First-principles data

GGA-PBE predicts that wurtzite indium arsenide has a cell volume per atom of 29.4 Å³ per atom. Experiment gives InAs (F-43m) a volume of 27.79 Å³/atom (diffraction).
GGA-PBE predicts that sodium manganese dioxide [P-1, triclinic] (+0.5% uniaxial strain along [001]) has a cell volume per atom of 11.3 Å³ per atom. Experimentally, unstrained NaMnO2 (C2/m) has a volume of 10.70 Å³/atom (diffraction).
Buckingham (force field) gives anatase (titanium dioxide) (-2% uniaxial strain along [110]) a cell volume per atom of 11.3 Å³ per atom. As measured, unstrained TiO2 (I41/amd) has a volume of 11.36 Å³/atom (diffraction).
vdW-DF gives AgBiI4 [Imma] a cell volume per atom of 43.9 Å³ per atom.